According to DFT (r2SCAN), Ta2Mn2Co3NiSb4 [C2] has an average volume per atom of 17.2 Å^3/atom.
According to DFT (r2SCAN), CaGa [Cmcm] has an average volume per atom of 25.7 Å^3/atom.
At the DFT (r2SCAN) level, tetragonal ScCu₂Ga [P4/mmm] shows an average volume per atom of 15.1 Å^3/atom. As measured, ScCu2Ga (Fm-3m) has a volume of 14.59 Å³/atom (diffraction).
At the DFT (r2SCAN) level, triclinic LiHgAl₃Si₃O₁₂ [P1̄] shows an average volume per atom of 10.3 Å^3/atom.
According to r2SCAN0, MgCN2 [R-3m] has an average volume per atom of 10.7 Å^3/atom.
At the r2SCAN+U+rVV10 level, orthorhombic CuVO₄ [Imma] shows an average volume per atom of 10.6 Å^3/atom.
At the DFT-PBEsol level, trigonal Zr₃Ta₆C₇ [P3̄1m] shows an average volume per atom of 12.7 Å^3/atom.
At the r2SCAN+rVV10 level, rhombohedral AgBi₂Te₄ [R3̄m] shows an average volume per atom of 31.4 Å^3/atom.
At the DFT (r2SCAN) level, Zr2BiN [P63/mmc] shows an average volume per atom of 18.2 Å^3/atom.
According to r2SCANh, monoclinic MgUZr₂₂O₂₄N₁₆ [Pm] has an average volume per atom of 14.3 Å^3/atom.
At the DFT (r2SCAN) level, cubic ZnIr₂S₄ [Fd3̄m] shows an average volume per atom of 17.8 Å^3/atom.
At the DFT (r2SCAN) level, triclinic GdLu₆AlMo₁₂O₄₈ [P1] shows an average volume per atom of 19.2 Å^3/atom.
According to DFT-PBEsol, cubic LiTiPt₂ [Fm3̄m] has an average volume per atom of 14.1 Å^3/atom.
According to DFT (r2SCAN), triclinic TlBiMoO₅ [P1̄] has an average volume per atom of 18.6 Å^3/atom.
According to r2SCAN+rVV10, 1T-VSe₂ [P3̄m1] (NSP calculation) has an average volume per atom of 19.9 Å^3/atom.
According to r2SCAN+U, monoclinic PbMoO₅ [C2/c] has an average volume per atom of 17.5 Å^3/atom.
At the DFT (r2SCAN) level, monoclinic Al₂V₄O₁₃ [C2/m] shows an average volume per atom of 11.3 Å^3/atom.
According to rev-vdW-DF2, trigonal ScSe₃ [P3̄1m] has an average volume per atom of 33.0 Å^3/atom.
At the r2SCAN+rVV10 level, Ru2VGe [Fm-3m] shows an average volume per atom of 13.3 Å^3/atom.
At the DFT (r2SCAN) level, pseudocubic Si3P4 [P-43m] shows an average volume per atom of 18.7 Å^3/atom.
According to r2SCANh, orthorhombic La₂Te₂S [Cmc2₁] has an average volume per atom of 33.7 Å^3/atom.
According to DFT (r2SCAN), Ac3BiSe3 [R3c] has an average volume per atom of 31.9 Å^3/atom.
According to DFT-PBEsol, rhombohedral TiTaIr₃Pt₃ [R3̄m] has an average volume per atom of 14.7 Å^3/atom.
At the r2SCAN+rVV10 level, CdZnO2 [Pna21] shows an average volume per atom of 13.7 Å^3/atom.